formula	symmetry	case	method	remark	result	measured
Sc4GeO8	C2/m	-	r2SCAN	-	mean first-shell distance ⟨R⟩ for the Sc site 2.098 Å	-
monoclinic HfTiS4	No. 10	-	PBE	doubtful: it includes the strain energy of another functional's geometry	E_form -1.4 eV atom⁻¹	-
monoclinic YAl3O6	No. 12	-3.6% isotropic strain within the (001) plane	r2SCAN	-	calculated band-gap energy 5.6 eV	-
monoclinic tungsten diphosphide	-	uniaxially strained by -1.5% along [010]	PBEsol	-	lattice parameter a 8.472 Å; unit-cell parameter b 3.103 Å; cell parameter along the c axis 7.482 Å; mass per unit volume 9.508 g/cm^3; average nearest-neighbour interatomic distance 2.376 Å; minimum first-shell distance around P 2.185 Å	WP2 (alpha, monoclinic OsGe2-type, C2/m): a = 8.49, b = 3.162, c = 7.456 Å (single crystal, single-crystal X-ray diffraction, on the paper's own axes); unstrained WP2 (α, C2/m): density 9.3 g/cm³
FeSb3	Im-3	-2.4% uniaxial strain along [111], other dimensions held	PBE	-	magnetization M 0.2 μB/atom	-
rhombohedral Sn2GeSi	No. 160	-	PBE	-	V/N 29 Å^3/atom	-
orthorhombic Nb2WMoSe8	No. 25	under uniaxial strain of -2.25% in the [001] direction, other dimensions fixed	r2SCAN+D3(BJ)	-	E(ε) − E(0) 6.248 meV/atom; uniaxial stress (+ tensile, − compressive) -4.086 GPa	-
hexagonal Fe2CoNi	No. 187	-	LDA	-	calculated band-gap energy 0.0 eV	-
monoclinic TiNbAl6	No. 12	-1.2% isotropic strain within the (100) plane	PBEsol	-	V/N 15 Å^3/atom	-
monoclinic MgGa2S2Se2	No. 5	-	PBEsol	-	electron effective mass 0.21 m0	-
orthorhombic Nb2Ti6Si7Ge	No. 47	external pressure of 6 GPa	r2SCAN	-	V/N 14 Å^3/atom	-
hexagonal MgAuGa	No. 189	+2% isotropic strain within the (11-20) plane	PBEsol	-	V/N 18 Å^3/atom	unstrained MgAuGa (P-62m): volume 17.62 Å³/atom (296 K, diffraction)